Calculated properties

Compound & Case & experiment & Theory & V/N [Å3/atom] \\
\hline
tetragonal rutile SnO$_{2}$ & (001) in-plane biaxial strain of -2% & unstrained SnO2 (P42/mnm): volume = 11.92 Å³/atom (diffraction) & MACE-MPA-0+D3(BJ) (machine-learned potential) & 12.0 \\
cubic BN & - & volume = 5.91 Å³/atom (diffraction) & WC & 5.9 \\
L12 SnPt$_{3}$ & at 8 GPa & SnPt3 (Pm-3m) at ambient pressure: volume = 16.00 Å³/atom (diffraction) & DFT (PBE) & 16.3 \\
B1 PbS & at 1 GPa & PbS (Fm-3m) at ambient pressure: volume = 25.98 Å³/atom (200 K, diffraction) & DFT-LDA & 24.5 \\